Simulation summary

Calculations on a sheet of Ga4Se3S (space group Cm) (1 layer) with LDA (remark: doubtful) yield an ionization potential of 5.9 eV.

In the lab, AlAs (F-43m) shows an ionisation energy of 6 eV. Calculations on wurtzite AlAs (11-20) (10.0 Å slab) with GGA-PBEsol yield an ionization potential of 5.5 eV.

With HSE06@PBE, we obtain for the (010) surface of SrCaZn4P4 (space group C2/m) (4.0 Å film) an ionization potential of 4.8 eV.

Calculations on lonsdaleite Si (0001) (H-capped slab of thickness 15.8 Å) with GGA-PBEsol yield an ionization potential of 4.5 eV.

With r²SCAN, we obtain for Ca2Zn2S3Se (11-20) (space group #156) (10.4 Å slab) an ionization potential of 5.3 eV.

With GGA-PBE, we obtain for rutile HfO2 (001) (space group #136) (6.4 Å slab) an ionization potential of 6.4 eV.

Experiment gives the (110) surface of ZnTe (F-43m) an ionisation energy of 5.75 eV ((110) face). With GGA-PBEsol, we obtain for sphalerite ZnTe (110) (17.3 Å slab) an ionization potential of 5.1 eV.

With rev-vdW-DF2, we obtain for a sheet of WMoTe4 (space group Pmma) (1 layer) an ionization potential of 4.9 eV.

With r²SCAN, we obtain for a nanosheet of Hf3S4Se2 (space group #8) (2-layer stack) (remark: doubtful) an ionization potential of 6.1 eV.

With GGA-PBEsol, we obtain for a (10-10)-oriented slab of KSnAs (approx. thickness 7 Å, Sb instead of the outermost As) an ionization potential of 3.4 eV.

Calculations on MgZn2O3 (11-20) (space group #156) (9.7 Å slab) with PBE+D3(BJ) yield an ionization potential of 5.7 eV.

Calculations on the (11-20) surface of InAlO3 (space group R3m) (11.4 Å film) with LDA yield an ionization potential of 6.7 eV.

Calculations on a nanosheet of WO2 (space group #160) (4-layer stack) with GGA-PBE yield an ionization potential of 6.4 eV.

With RPBE, we obtain for a (110) film of CdTe (about 14 Å thick, with S for the outermost Te) an ionization potential of 5.2 eV.

With PBE+D3, we obtain for Na2Ag3Cl5 (010) (space group #12) (3.9 Å slab) an ionization potential of 5.5 eV.

Calculations on a nanosheet of 1T-HfSe2 (space group #164) (4-layer stack) with LDA yield an ionization potential of 5.7 eV.

Experiment gives MoO3 (Pnma) an ionisation energy of 9.5 eV. With WC, we obtain for a nanosheet of MoO3-II (1 ML) an ionization potential of 8.5 eV.

Calculations on SiGe (11-20) (space group #164) (H-capped slab of thickness 5.9 Å) with GGA-PBE yield an ionization potential of 5.1 eV.

With GGA-PBE, we obtain for the (001) surface of CdAs (space group Pbca) (12.2 Å film) an ionization potential of 4.5 eV.

With GGA-PBE, we obtain for chalcopyrite ZnSnAs2 (110) (4.1 Å slab) an ionization potential of 5.1 eV.

With PBEsol+D3, we obtain for HgMg2SeTe2 (100) (space group #44) (9.0 Å slab) an ionization potential of 5.5 eV.

With r²SCAN, we obtain for Ga4P2AsSb (11-20) (space group #160) (6.1 Å slab) an ionization potential of 5.3 eV.

Calculations on a nanosheet of Bi2Sb2S3Te3 with r²SCAN yield an ionization potential of 5.5 eV.

Calculations on the (11-20) surface of Y2ScInN4 (space group R-3m) (5.0 Å film) with GGA-PBEsol yield an ionization potential of 3.0 eV.